DFT results

| Crystal | Space group | System | Method | Result | measured |
|---|---|---|---|---|---|
| Ba$_{2}$LaTaO$_{6}$ | Pmm2, orthorhombic | external pressure of 8 GPa | PBEsol | lattice constant a 4.080 Å; b-axis lattice constant 8.057 Å; c-axis lattice parameter 4.793 Å; volumetric mass density 7.277 g/cm3; nearest-neighbor distance averaged over all atoms 2.112 Å; smallest first-neighbour distance of lanthanum 2.167 Å | - |
| Pb$_{2}$SnSe$_{2}$Te | P3m1, trigonal | external pressure of 1.5 GPa | PBE | lattice constant a 4.391 Å; c-axis lattice parameter 10.76 Å; volumetric mass density 7.569 g/cm3; nearest-neighbor distance averaged over all atoms 3.068 Å; mean bond length between the Pb site and its 6 nearest neighbours 3.118 Å | - |
| ordered Ba$_{0.5}$Sr$_{0.5}$ZrO$_{3}$ | Pmm2, orthorhombic | - | LDA | lattice constant a 4.125 Å; b-axis lattice constant 8.240 Å; c-axis lattice parameter 4.145 Å; volumetric mass density 5.933 g/cm3; nearest-neighbor distance averaged over all atoms 2.192 Å; smallest first-neighbour distance of zirconium 2.028 Å | - |
| MgMn$_{6}$Ga$_{3}$As$_{3}$ | P$\bar{6}$m2, hexagonal | - | PBE | lattice constant a 5.131 Å; c-axis lattice parameter 8.298 Å; volumetric mass density 6.914 g/cm3; nearest-neighbor distance averaged over all atoms 2.566 Å; smallest first-neighbour distance of manganese 2.530 Å; maximum first-shell bond length around manganese 2.643 Å | - |
| MgZn3S3Te | P3m1 | +3% uniaxial strain along [11-20] | PBEsol | lattice constant a 3.964 Å; c-axis lattice parameter 12.88 Å; volumetric mass density 4.123 g/cm3; nearest-neighbor distance averaged over all atoms 2.376 Å; smallest first-neighbour distance of zinc 2.307 Å; maximum first-shell bond length around zinc 2.625 Å | - |
| A-type Sc$_{2}$O$_{3}$ | - | +3.6% [11$\bar{2}$0] uniaxial strain | PBEsol | lattice constant a 3.330 Å; c-axis lattice parameter 5.539 Å; volumetric mass density 4.187 g/cm3; nearest-neighbor distance averaged over all atoms 2.074 Å; smallest first-neighbour distance of scandium 2.033 Å; maximum first-shell bond length around scandium 2.474 Å | unstrained Sc2O3 (cubic, Ia-3): density = 3860 kg/m³, or 3.86 g/cm³ |
| SnO | - | sheet | PBE | lattice constant a 3.857 Å; nearest-neighbor distance averaged over all atoms 2.256 Å; thickness between the outermost atoms 2.342 Å | - |
| Mg$_{4}$MnNi$_{3}$O$_{8}$ | R$\bar{3}$m, rhombohedral | - | PBE+U | lattice constant a 6.041 Å; c-axis lattice parameter 14.75 Å | - |
| Li$_{7}$TaO$_{6}$ | R3, rhombohedral | -0.5% [0001] uniaxial strain | LDA | lattice constant a 5.453 Å; c-axis lattice parameter 14.34 Å; volumetric mass density 4.392 g/cm3; nearest-neighbor distance averaged over all atoms 1.886 Å; smallest first-neighbour distance of oxygen 1.827 Å; maximum first-shell bond length around oxygen 2.048 Å | - |
| NiTa$_{2}$O$_{6}$ | P$\bar{1}$, triclinic | (001) plane strained biaxially by +1% | PBEsol | lattice constant a 5.029 Å; b-axis lattice constant 7.456 Å; c-axis lattice parameter 9.104 Å; volumetric mass density 7.746 g/cm3; nearest-neighbor distance averaged over all atoms 1.849 Å; smallest first-neighbour distance of tantalum 1.774 Å | - |
| Pt$_{7}$Cu | Fm$\bar{3}$m, cubic | - | PBEsol | lattice constant a 7.764 Å; volumetric mass density 20.29 g/cm3; nearest-neighbor distance averaged over all atoms 2.745 Å | a = 7.789 Å (diffraction), density = 19.958 g/cm³ (kitagohaite, Ca7Ge type, calculated from X-ray cell) |
| V$_{2}$SeO$_{6}$ | P4$_{2}$/mnm, tetragonal | - | PBE+U | lattice constant a 4.586 Å; c-axis lattice parameter 9.242 Å | - |